[r2SCAN+D3(BJ)] C12H11Cl3CoN6 [P-1], external pressure of 2 GPa: a-axis lattice constant = 6.288 Å, unit cell dimension b = 9.581 Å, c-axis lattice parameter = 11.93 Å, mass density = 1.948 g/cc, average nearest-neighbor distance ⟨dNN⟩ = 1.246 Å, minimum distance from Cl to its nearest neighbors = 2.002 Å [lab value: C12H11Cl3CoN6 (P-1): a = 6.717, b = 9.674, c = 12.513 Å (single crystal, 100 K, single-crystal X-ray diffraction, on the paper's own axes)]
[HSE06] BaMgLaTaO6 [F-43m]: a-axis lattice constant = 8.034 Å, mass density = 7.396 g/cc, average nearest-neighbor distance ⟨dNN⟩ = 2.153 Å
[PBEsol] cubic Na3SbSe4, external pressure of 3 GPa: a-axis lattice constant = 7.149 Å, mass density = 4.604 g/cc, average nearest-neighbor distance ⟨dNN⟩ = 2.666 Å, minimum distance from Na to its nearest neighbors = 2.950 Å, largest Na–ligand distance in the first coordination shell = 2.950 Å, ΔV/V0 = -9.749 % [lab value: Na3SbSe4 (I-43m) at ambient pressure: a = 7.501 Å (diffraction)]
[HSE06] Ba2AgSbO6 [I4/m]: a-axis lattice constant = 5.584 Å, c-axis lattice parameter = 9.305 Å, mass density = 6.870 g/cc, average nearest-neighbor distance ⟨dNN⟩ = 2.141 Å, minimum distance from Ag to its nearest neighbors = 2.003 Å, largest Ag–ligand distance in the first coordination shell = 2.003 Å
[HSE06] Ca2V3O8 [C2/m], -1.5% biaxial strain in the (001) plane: a-axis lattice constant = 10.98 Å, unit cell dimension b = 6.077 Å, c-axis lattice parameter = 4.899 Å, mass density = 3.915 g/cc, average nearest-neighbor distance ⟨dNN⟩ = 1.907 Å, minimum distance from Ca to its nearest neighbors = 2.266 Å
[r2SCAN] Y8CoAg2 [C2/m]: a-axis lattice constant = 17.44 Å, unit cell dimension b = 5.246 Å, c-axis lattice parameter = 6.780 Å, mass density = 5.547 g/cc, average nearest-neighbor distance ⟨dNN⟩ = 2.860 Å, angle β between the conventional lattice vectors a and c = 107.9 deg
[r2SCAN] Ru8Ge [I4/mmm]: a-axis lattice constant = 8.069 Å, c-axis lattice parameter = 3.804 Å, mass density = 11.82 g/cc, average nearest-neighbor distance ⟨dNN⟩ = 2.600 Å
[r2SCAN+D3(BJ)] C6Cl3F3 [C2/c] (remark: doubtful): a-axis lattice constant = 9.413 Å, c-axis lattice parameter = 6.877 Å
[r2SCAN] WMoSi4C6 [P3m1]: a-axis lattice constant = 3.096 Å, c-axis lattice parameter = 16.18 Å, mass density = 5.739 g/cc, average nearest-neighbor distance ⟨dNN⟩ = 1.909 Å
[PBEsol] CsTlHg2Sb2 [P-3m1]: a-axis lattice constant = 4.859 Å, c-axis lattice parameter = 10.09 Å, mass density = 7.907 g/cc, average nearest-neighbor distance ⟨dNN⟩ = 3.115 Å
[r2SCAN+D3(BJ)] SnS2 [R-3m], at 2 GPa: a-axis lattice constant = 3.633 Å, c-axis lattice parameter = 51.25 Å, mass density = 4.665 g/cc, average nearest-neighbor distance ⟨dNN⟩ = 2.556 Å, minimum distance from S to its nearest neighbors = 2.556 Å, largest S–ligand distance in the first coordination shell = 2.557 Å [lab value: SnS2 (18R, R-3m) at ambient pressure: a = 3.647, c = 53.118 Å; SnS2 (P-3m1) at ambient pressure: density = 4.49 g/cm³]
[HSE06] AgAlSe2O8 [C2/m]: a-axis lattice constant = 8.236 Å, unit cell dimension b = 5.300 Å, c-axis lattice parameter = 7.610 Å, mass density = 4.208 g/cc, average nearest-neighbor distance ⟨dNN⟩ = 1.708 Å, angle β between the conventional lattice vectors a and c = 88.26 deg